Calculated properties

Formula & Symmetry & Case & Theory & Remark & Result & experiment \\
\hline
monoclinic Al4PtTi3 & Pm & - & MS2 & doubtful: it includes the strain energy of another functional's geometry & enthalpy of formation -0.50 eV/atom & - \\
cubic CdCo3N & Pm-3m & spin-restricted & GGA-PBEsol & doubtful & DOS within ~0.4 eV of EF 1.343 states/eV per atom & - \\
trigonal WHfCN & P3m1 & - & r2SCAN meta-GGA & doubtful: it includes the strain energy of another functional's geometry & enthalpy of formation -0.72 eV/atom & - \\
wurtzite beryllium selenide & - & - & MACE-MPA-0+D3(BJ) (machine-learned potential) & - & enthalpy of formation -0.78 eV/atom & - \\
rhombohedral ordered Ge0.75Si0.25 & R-3m & - & GGA-PBE & - & lowest zone-centre optic mode frequency (negative when imaginary) 53.89 cm⁻¹ & - \\
PbSeO3 (lead(II) selenite) & - & free-standing 2D crystal & TPSS & - & electron affinity 5.12 eV & - \\
monoclinic Ta2ScLuSe8 & Cm & (010) in-plane biaxial strain of -1.5% & MACE-MPA-0+D3(BJ) (machine-learned potential) & - & cell volume per atom 24.5 A^3/atom & - \\
monoclinic W2TiHfN4O4 & Cm & - & GGA-PBEsol & - & enthalpy of formation -1.71 eV/atom & - \\
hexagonal Rh5B4 & P63/mmc & external pressure of 5 GPa & GGA-PBEsol & - & cell volume per atom 10.4 A^3/atom & Rh5B4 (P63/mmc) at ambient pressure: volume = 10.72 Å³/atom (diffraction) \\
monoclinic Cd6S3Se2Te & Cm & - & PET-MAD-S 1.6+D3(BJ) (machine-learned potential) & - & cell volume per atom 27.5 A^3/atom & - \\
Ba2PbSnO6 & Fm-3m & - & DFT-LDA & - & cell volume per atom 14.4 A^3/atom & - \\
tetragonal AgAlTe2 (silver aluminium telluride) & I-42d & (001) in-plane biaxial strain of -0.8% & r2SCAN meta-GGA & - & hole effective mass (harmonic mean over directions) 0.319 m_0 & - \\